Simulation summary

[r²SCAN] Ir3NiGeSi3 [#6]: formation energy = -0.6 eV atom⁻¹
[HSE06@PBE] zinc tungstate, isolated sheet: computed bandgap energy = 5.6 eV
[PBE+D3(BJ)] VMoSSeTe2 [#156]: near-Fermi-level density of states (DOS, window half-width ≈ 0.4 eV) = 0.346 states/eV per atom, spin polarisation in the vicinity of the Fermi level = -23.49 %, max. atomic spin moment m_s = 0.698 Bohr magnetons
[PBE+U] KScZr2O6 [#121]: direction-averaged hole mass m_h (harmonic mean) = 1.270 m_e
[MACE-MPA-0 (machine-learned potential)] alpha-cobalt: mean atomic volume = 11 Å³/atom [observed: volume = 11.08 Å³/atom (diffraction)]
[GGA-PBE] hcp hafnium: frequency of the lowest Γ-point optical mode (negative values denote imaginary frequencies) = 81.11 cm⁻¹
[GGA-PBEsol] inverse spinel cadmium indate [#74], +0.75% biaxial strain in the (001) plane (remark: doubtful: the gap is so narrow that the bands may be crossed or inverted): computed bandgap energy = 0.0 eV
[HSE06@PBE] lead bromide, isolated sheet: valence band maximum below the vacuum level = 7.5 eV
[LDA] CsTiSSe [#25]: formation energy = -1.1 eV atom⁻¹
[LDA] Cr4S3OBr4, isolated sheet, +2% biaxial strain in its plane: computed bandgap energy = 0.2 eV
[revTPSS] scandium aluminate [#221]: mean atomic volume = 10 Å³/atom [observed: ScAlO3 (Pnma): volume = 9.30 Å³/atom (283 K, diffraction)]
[GGA-PBE] Mn3CuAu2Sn2 [#38], +2% uniaxial strain along [100]: near-Fermi-level density of states (DOS, window half-width ≈ 0.2 eV) = 0.779 states/eV per atom, spin polarisation in the vicinity of the Fermi level = -45.20 %, max. atomic spin moment m_s = 3.441 Bohr magnetons, E_strain = 1.544 meV per atom, uniaxial normal stress (compression negative) = 1.341 GPa
[GGA-PBE] cubic spinel zinc indate, -2.4% uniaxial strain along [001]: mean atomic volume = 13 Å³/atom
[GGA-PBEsol] Ruddlesden-Popper Sr2ZrO4 [#139], at 12 GPa (remark: doubtful): m_e* = 0.49 m_e
[r²SCAN] MgLu2Al [#225] (remark: without LO-TO splitting): top zone-centre optical mode = 246 cm⁻¹
[PBE+D3(BJ)] antimony sulfobromide [#62], -2% biaxial strain in the (010) plane: m_e* = 0.37 m_e
[GGA-PBEsol] Fe3AlH [#221], -1.6% uniaxial strain along [110]: mean atomic volume = 10 Å³/atom
[optB88-vdW] LuYO3 [P3m1]: mean atomic volume = 13 Å³/atom
[mBJ] ordered NaTa0.5Nb0.5O3 [#148]: computed bandgap energy = 3.2 eV
[revPBE] ordered Zr0.5Hf0.5Si [#47], on the lattice of ZrTiSi2: near-Fermi-level density of states (DOS, window half-width ≈ 0.2 eV) = 0.401 states/eV per atom, average v_F = 5.457 10⁵ m/s
[GGA-PBEsol] Sc2GaN3 [#164], on the lattice of Sc2AlN3 (remark: without LO-TO splitting): top zone-centre optical mode = 677 cm⁻¹
[PET-MAD-S 1.6 (machine-learned potential)] rock-salt cadmium sulfide: mean atomic volume = 20 Å³/atom [observed: CdS (F-43m): volume = 24.81 Å³/atom (diffraction)]
[GGA-PBE] ordered GeS0.5Se0.5 [#166]: formation energy = -0.2 eV atom⁻¹
[GGA-PBE] ordered Sc0.25Al0.25Ga0.5N [#160]: m_e* = 0.37 m_e
[MS2] Pb2ZrSnO6 [#25] (remark: doubtful: it includes the strain energy of another functional's geometry): formation energy = -2.1 eV atom⁻¹
[LDA (VWN)] Sc2CO [#166], +1.6% biaxial strain in the (0001) plane: near-Fermi-level density of states (DOS, window half-width ≈ 0.2 eV) = 0.069 states/eV per atom
[SevenNet-l3i5+D3(BJ) (machine-learned potential)] PbSiP2 [#156], -0.8% biaxial strain in the (0001) plane: E_strain = 0.696 meV per atom, ⟨σ_∥⟩ (tension positive) = -0.566 GPa
[GGA-PBEsol] ordered Sn0.25Si0.75 [#11]: near-Fermi-level density of states (DOS, window half-width ≈ 0.2 eV) = 0.202 states/eV per atom
[GGA-PBEsol] PdPt3SiGe3 [#6]: formation energy = -0.6 eV atom⁻¹
[GGA-PBEsol] NiZnGa4 [#12], -2.25% biaxial strain in the (001) plane, other dimensions held: average nearest-neighbor distance = 2.409 Å, shortest Zn–neighbor distance in the first coordination shell = 2.510 Å, maximum distance from Zn to its first-shell neighbors = 2.632 Å
[GGA-PBE] perovskite sodium zinc fluoride, -1.5% biaxial strain in the (001) plane: m_e* = 0.50 m_e
[MACE-MPA-0+D3(BJ) (machine-learned potential)] tungsten disulfide [#194]: mean atomic volume = 18 Å³/atom [observed: volume = 17.68 Å³/atom (diffraction)]